Calculated properties

- Ti₄CN₃ (R3̄m, rhombohedral): GGA-PBEsol K_0 293 GPa
- Sb₃TeI₄Cl₃ (P3m1, trigonal): G0W0@r2SCAN calculated E_g^G₀W₀ 2.51 eV
- HfTa₂GeC₂(202̄3) (P6₃/mmc, hexagonal): r²SCAN surface formation energy 2.2 J/m²
- alpha-NaFeO2-type potassium bismuth sulfide: DD-RSH-CAM with spin-orbit coupling calculated E_g 1.8 eV [measured: band gap = 1.55 eV (powder, diffuse reflectance)]
- KAg₂₃S₈F₈ (P1, triclinic): r²SCAN E_f -0.6 eV per atom
- Ag₄₀ZrSi₇O₃₂ (Cm, monoclinic): r2SCANh average volume per atom 14 Å³/atom
- ZrRh₃B(310) (Pm3̄m, cubic): r²SCAN surface formation energy 2.3 J/m²
- NbW₅ (Cmmm, orthorhombic), interstitial C: r²SCAN effective volume of one added carbon atom 9.4 Å^3, change in the cell's net magnetic moment due to a single carbon interstitial 0.00 μB